Simulation summary

Experimentally, Mn2FeGa (tetragonal Heusler (D0_22-type), I4/mmm) has a saturation moment per atom of 0.1775 μB (5 K, magnetometry).
Q: What does PBEsol+SOC give for Mn2FeGa [P4/mmm]?
A: The net spin moment is 1.40 μB/atom.

Task: estimate the GGA-PBEsol result for Hf3FeRh2 [P4/mmm] (+2.4% biaxial strain in the (001) plane).
Answer: net spin moment 0.12 μB/atom

Task: estimate the AM05+SOC result for Pt2Fe5Pd3 [P2/m].
Answer: net spin moment 1.60 μB/atom

Task: estimate the PBEsol+SOC result for PrLi2In [Fm-3m].
Answer: net spin moment 0.54 μB/atom

Q: What does optB88-vdW give for Ru5CoNi2 [I4/mmm] (at 8 GPa)?
A: The net spin moment is 0.20 μB/atom.

Q: What does GGA-PBEsol give for DyRu2Pb2 [I4/mmm]?
A: The net spin moment is 0.93 μB/atom.

Q: What does WC give for RhCo3Ag3Pt [P-4m2]?
A: The net spin moment is 0.84 μB/atom.

Task: estimate the DFT-LDA result for TiCrAl6 [P4/mmm].
Answer: net spin moment 0.10 μB/atom

Task: estimate the GGA-PBEsol result for La2Ni4CoSi3 [P-4m2] (+5.4% shear strain between [100] and [001]).
Answer: net spin moment 0.21 μB/atom

Q: What does SCAN give for CrTi2SiC4 [P3m1] (on the lattice of WTi2SiC4)?
A: The net spin moment is 0.25 μB/atom.

Task: estimate the HSE result for Co4Cu3 [I4/mmm] (-3% uniaxial strain along [100], other dimensions held) (remark: doubtful: the cells may be in different spin or electronic states, so their differences needn't come from the stated change).
Answer: net spin moment 1.06 μB/atom

Task: estimate the r²SCAN result for YMnFeGe2 [I-4m2] (+0.75% biaxial strain in the (001) plane).
Answer: net spin moment 1.20 μB/atom

Q: What does mBEEF give for CsMoSO6 [P312]?
A: The net spin moment is 0.11 μB/atom.

Task: estimate the WC result for RhAgF6 [R-3].
Answer: net spin moment 0.24 μB/atom

Task: estimate the PBE+U result for KAg2MnO3 [Pnma].
Answer: net spin moment 0.57 μB/atom

Task: estimate the HSE result for LuCrO4 [I41/amd] (spins alternating (001) planes).
Answer: net spin moment 0.00 μB/atom